* (221)-oriented HfRe surface [Pm-3m, cubic]: DFT-r2SCAN surface energy 2.91 J/m²
* (0001)-oriented RbS4Y3 surface [P6_3/mmc, hexagonal]: DFT-r2SCAN surface energy 0.46 J/m²
* Na4SnO4 (sodium orthostannate) [P-1, triclinic]: BSE on r2SCAN O K-edge linear dichroism 3.24 Mb, E_CBM − E_peak for the first O K-edge XANES peak (BSE) 1.4 eV
* Ti8O2N3 [R-3m]: DFT-r2SCAN ρ 5.10 g/cm³, energy above the convex hull of competing phases 70 meV atom⁻¹, cohesive energy per atom 6.23 eV/atom, electronic density of states at the Fermi level N(E_F) 0.58 per eV per atom
* Rb2ZnBr4 (rubidium tetrabromozincate) [Pnma, orthorhombic]: DFT-r2SCAN ρ 3.68 g/cm³, energy above the convex hull of competing phases -11 meV atom⁻¹, cohesive energy per atom 2.82 eV/atom
* Ba2GeTe2Se2 [P21/m]: DFT-HSE06 calculated smallest valence-to-conduction band separation at the same k-point 1.57 eV
* langasite-type STGS: G0W0@r2SCAN (with r2SCAN's spin-orbit coupling added) calculated spin-orbit-corrected G0W0 minimum direct gap 6.74 eV, calculated minimum direct gap minus fundamental gap from G0W0 with spin-orbit coupling 0.06 eV
* CdIn5O8 [F-43m, cubic]: DFT-r2SCAN elastic shear modulus 45 GPa, modulus of elasticity in tension 123 GPa
* CdMgTe4Zn2 [I-42m, tetragonal]: DFT-HSE06 calculated smallest valence-to-conduction band separation at the same k-point 2.18 eV
* Al2Mg2Se3Te2 [P-3m1, trigonal]: rev-vdW-DF2 calculated smallest valence-to-conduction band separation at the same k-point 2.05 eV
* BaCuCdF7 [P21/c]: r2SCAN+U E_f -2.69 eV/atom
* CaTe3Zn2 [Cc, monoclinic]: r2SCAN+rVV10 net magnetization 0.00 μB per atom
* Ba4InTaO8 [Cmmm]: DFT-r2SCAN largest principal value of the r2SCAN BTE lattice thermal conductivity tensor at room temperature 3.57 W m⁻¹ K⁻¹
* CaTeO4 (calcium tellurate) [Pbcn, orthorhombic]: DFT-r2SCAN E_f -1.99 eV/atom
* Pd5Te2 [C2/c, monoclinic]: DFT-r2SCAN E_f -0.21 eV/atom
* Cu2Ga2S3Te [C2, monoclinic], gap: HSE06, wavelength: 589, thickness: 500: an independent-particle absorption spectrum (r2SCAN+rVV10, shifted to HSE06's gap) calculated absorption onset relative to the band gap 0.10 eV, refractive index n (λ = 589 nm) 3.11, optical birefringence at 589 nm 0.058
* Ni2Sc2Tl [P4/mbm, tetragonal]: Meep, on r2SCAN WGP ER (λ = 365 nm) 28.1 dB, wire-grid polarizer transmittance at 365 nm 66 %
* FeTe2Zr6 [P-62m, hexagonal]: DFT-r2SCAN average interband ε_2 from 800 to 2500 nm 38.9, spectrally averaged (700–1350 nm) volume-normalised absorption of a small nanosphere in water 4.5 μm² per μm³, spectrally averaged (400–700 nm) volume-normalised absorption of a small nanosphere in water 13.9 μm² per μm³
* GeHf4N3 [P6_3/mmc, hexagonal]: DFT-r2SCAN E_f -1.56 eV/atom
* (101)-oriented Al2HfZn surface [P4/mmm, tetragonal]: DFT-r2SCAN surface energy 1.88 J/m²
* Tm2Ni2Sn [P4/mbm]: DFT-r2SCAN atomic volume 18.8 Å³ per atom
* Bi3Ca4Gd [P-6c2, hexagonal]: DFT-r2SCAN atomic volume 32.1 Å³ per atom
* Zr4TaC4 [I4/m]: PBEsol with the coupling to phonons Sommerfeld constant γ 20.23 mJ/(mol K²)
* Ba3ClInSe4 [I4/mcm, tetragonal]: DFT-HSE06 atomic volume 31.3 Å³ per atom [experimental value: volume 30.39 Å³/atom (153 K, diffraction)]